Task: estimate the GGA-PBE result for a (11-20) slab of GaInAsP [P3m1, #156] (4.1 Å thick film).
Answer: ionization energy 5.54 eV

Q: What does PET-OMAD-S (machine-learned potential) give for a (11-20) slab of ordered HgS$_{0.5}$Se$_{0.5}$ [P3m1, #156] (6.4 Å thick film)?
A: The surface energy is 0.20 J/m2.

Q: What does GGA-PBEsol give for the (001) surface of TiSiO4 [P2/c] (6.7 Å film)?
A: The computed smallest direct gap is 1.935 eV.

Task: estimate the GGA-PBEsol result for a neutral As-on-Si antisite in FeSiAs [F-43m, #216] (24-atom supercell).
Answer: density of states within about 0.4 eV of the Fermi level 0.636 states/eV per atom

Q: What does PET-OMat-S (machine-learned potential) give for a (11-20) slab of FeCo [P-6m2, #187] (5.0 Å thick film) (remark: not the ground state)?
A: The surface energy is 2.33 J/m2.

Task: estimate the LDA result for a (10-10) slab of RbFeMo$_{2}$O$_{8}$ (rubidium iron molybdate) [P-3m1, #164] (9.7 Å thick film).
Answer: computed band gap 0.55 eV

Task: estimate the optB86b-vdW result for a (110) slab of rock salt rubidium hydride [Fm-3m, #225] (4.2 Å thick film).
Answer: electron affinity 1.35 eV

Task: estimate the revPBE result for CaFCl [P6$_{3}$/mmc, #194].
Answer: computed band gap 5.71 eV

Task: estimate the LDA result for Bi substituting for Te (next to 6 Ge) in Ge2SbAlTe5 [P3m1] (1 in 20) (remark: doubtful: it includes the strain energy of another functional's geometry).
Answer: substitution energy 0.87 eV

Q: What does GGA-PBEsol give for the (110) surface of chalcopyrite CuGaSe2 [I-42d] (7.9 Å film)?
A: The electron affinity is 4.07 eV.
Measurements on CuGaSe2 (I-42d) find an electron affinity of 4 eV.

Task: estimate the HSE result for V$_{3}$TiO$_{8}$ [P2/m, #10].
Answer: largest spin moment on one atom 0.853 μB

Q: What does PBE+D3(BJ) give for In4TeSSe2 [Cm] (remark: doubtful: the gap is so narrow that the bands may be inverted)?
A: The hole mass (harmonic mean over directions) is 0.092 m_e.

Task: estimate the GGA-PBEsol result for a (010) slab of MoHfSi [Pnma, #62] (5.2 Å thick film).
Answer: mean distance to the nearest neighbour 2.566 Å, distance between the film's outermost nuclei 3.774 Å and shortest distance between two atoms 2.479 Å

Q: What does GGA-PBEsol give for Ti$_{2}$N$_{2}$O [Cmc2$_{1}$, #36]?
A: The volume is 16.3 Å³/atom.

Q: What does PET-OMat-S (machine-learned potential) give for W$_{3}$MoGe$_{4}$Si$_{4}$ [I4mm, #107]?
A: The bulk modulus is 184 GPa.

Task: estimate the GGA-PBEsol result for a (10-10) slab of lonsdaleite elemental silicon (H-terminated 9.9 Å slab).
Answer: computed band gap 0.70 eV
Measurements on bulk Si (4-layer polytype, P63/mmc) find a band gap of 1.2 eV (optical transmission).

Task: estimate the vdW-DF-cx result for a (100) slab of Al$_{3}$AuLa [I4mm, #107] (4.4 Å thick film).
Answer: work function 3.84 eV

Task: estimate the GGA-PBEsol result for WMo7N8 [P-6m2].
Answer: lattice constant a 2.833 Å and lattice constant c 22.64 Å

Q: What does EAM (force field) give for CoPd3Ni2 [C2/m]?
A: The shear modulus (Hill average) is 53.70 GPa, the Young's modulus (Hill average) is 145.5 GPa, the Poisson's ratio (Hill average) is 0.355, the longitudinal speed of sound in a polycrystal is 4.793 km/s, the transverse speed of sound in a polycrystal is 2.274 km/s and the elastic Debye temperature is 322.2 K.

Task: estimate the LDA result for a sheet of 3R-NbS2 [R3m] (1 layer).
Answer: density of states within about 0.2 eV of the Fermi level 0.846 states/eV per atom

Task: estimate the GGA-PBE result for a Ta-for-Os substitution in erlichmanite (osmium(IV) sulfide) (doped with 12.5% tantalum).
Answer: net spin moment of the cell 1.094 μB and largest spin moment on one atom 0.354 μB

Task: estimate the revPBE result for a (11-20) slab of YKS$_{2}$ [R-3m, #166] (8.1 Å thick film).
Answer: electron affinity 2.01 eV

Q: What does GGA-PBEsol give for a (010) slab of sinoite (disilicon dinitride oxide) (11.0 Å thick film)?
A: The computed smallest direct gap is 3.227 eV.

Q: What does PET-OMat-S (machine-learned potential) give for a (010) slab of ordered Sn$_{0.5}$Ge$_{0.5}$O$_{2}$ [Cmmm, #65] (6.6 Å thick film)?
A: The surface energy is 0.82 J/m2.